Computed values

Crystal  Space group  Case  Theory  Remark  Result  observed
tetragonal Co<sub>4</sub>Si  I4/m  uniaxial strain ε = -0.5% along [001]  r2SCAN  -  computed band gap 0.00 eV  -
rhombohedral CsLaS<sub>2</sub>  R-3m  -  DD-RSH-CAM  -  computed band gap 3.93 eV  -
monoclinic Pb<sub>5</sub>SnS<sub>2</sub>Te<sub>4</sub>  Pm  under biaxial strain of -2.4% in the (100) plane  optB88-vdW  -  computed band gap 0.42 eV  -
monoclinic Ba<sub>3</sub>SiSe<sub>2</sub>S<sub>2</sub>O  Cm  -  LDA  -  energy of mixing from Ba3SiS4O and Ba3SiSe4O in the R3m structure -4.127 meV/atom  -
orthorhombic V<sub>2</sub>Ni<sub>2</sub>PtPd  Pmm2  under biaxial strain of -1% in the (100) plane  r2SCAN  -  longest distance from Pd to its first shell of neighbours 2.692 Å; strain normal to the (100) plane 0.960 %  -
tetragonal SiBr<sub>4</sub> (silicon tetrabromide)  I-42m  -  GW (G₀W₀@PBEsol)  -  computed band gap 7.01 eV  -
orthorhombic Mo<sub>2</sub>Sn<sub>3</sub>Sb  Fmm2  -  r2SCAN  -  formation energy 0.05 eV per atom  -
orthorhombic Pb<sub>2</sub>Sn<sub>2</sub>SeS<sub>2</sub>Te  Pmmm  -  LDA  -  highest zone-centre vibration of the computed cell 212.4 cm⁻¹  -
rhombohedral MgSi<sub>2</sub>  R-3m  -  r2SCAN  -  elastic Debye temperature 522.1 K  -
hexagonal CuS (copper(II) sulfide)  P6<sub>3</sub>mc  under biaxial strain of +2.4% in the (0001) plane  PET-OMat-S (machine-learned potential)  without LO-TO splitting  highest zone-center phonon frequency 301 cm⁻¹  CuS (P63/mmc): highest zone-centre phonon = 475 cm⁻¹ (film, Raman spectroscopy)
tetragonal TiAu<sub>2</sub>Cu  P4/mmm  -  PBEsol  -  density of states within about 0.2 eV of the Fermi level 0.629 states/eV per atom; mean Fermi velocity 4.440 10⁵ m/s; spin polarisation near the Fermi level 1.84 %; shear modulus (Hill average) 33.48 GPa; Young's modulus (Hill average) 93.79 GPa; elastic constant C11 169.6 GPa  -
tetragonal TiAu<sub>3</sub>  P4/mmm  -  PBEsol  without LO-TO splitting  highest zone-center phonon frequency 248 cm⁻¹  -
rock salt indium monoselenide  -  +3% axial strain along [001] at fixed cross-section  LDA  -  density of states within about 0.2 eV of the Fermi level 0.483 states/eV per atom; mean Fermi velocity 8.513 10⁵ m/s; energy relative to the unstrained cell 5.742 meV/atom; uniaxial stress, positive in tension 2.241 GPa  -
Heusler Co<sub>2</sub>MnGa  Fm-3m  under biaxial strain of +2% in the (111) plane  N12  -  volume 11.5 Å³ per atom  -
trigonal Mg<sub>5</sub>HgO<sub>6</sub>  P-3m1  -  LDA  doubtful: it includes the strain energy of another functional's geometry  formation energy -2.40 eV per atom  -
orthorhombic MgHg<sub>3</sub>Se<sub>3</sub>Te  Pmm2  -  rMS-RPBEl  -  volume 30.7 Å³ per atom  -
tetragonal InPS<sub>4</sub>  I-4  -  SCAN  -  volume 24.6 Å³ per atom  volume = 23.87 Å³/atom (diffraction)
tetragonal LuSc<sub>3</sub>S<sub>4</sub>F<sub>4</sub>  I4mm  under biaxial strain of +2.25% in the (110) plane  r²SCAN+SOC  -  volume 14.5 Å³ per atom  -
Cd3HgZn2Te6  P3m1  at 1.5 GPa  HSE06  without LO-TO splitting  highest zone-center phonon frequency 195 cm⁻¹  -
rhombohedral Zn<sub>5</sub>SSe<sub>3</sub>Te  R3m  -  PET-OMAD-S (machine-learned potential)  -  formation energy -0.38 eV per atom  -
cubic Hf<sub>2</sub>MoPd  Fm-3m  -  r2SCAN  -  electron-phonon coupling constant λ 0.144; electrons' mean free path at 300 K 16.98 nm  -
orthorhombic La<sub>2</sub>NiSi<sub>3</sub>  Pmm2  cell parameters taken from Sr<sub>2</sub>NiSi<sub>3</sub>  r²SCAN+rVV10  -  computed band gap 0.00 eV  -
monoclinic Ca<sub>2</sub>Os<sub>2</sub>Ge<sub>2</sub>C  C2/m  -  HISS  without LO-TO splitting  highest zone-center phonon frequency 924 cm⁻¹  -
orthorhombic SrCaAu<sub>2</sub>Zn  Imm2  uniaxial strain ε = +1% along [001]  PET-MAD-S 1.6 (machine-learned potential)  without LO-TO splitting  highest zone-center phonon frequency 157 cm⁻¹  -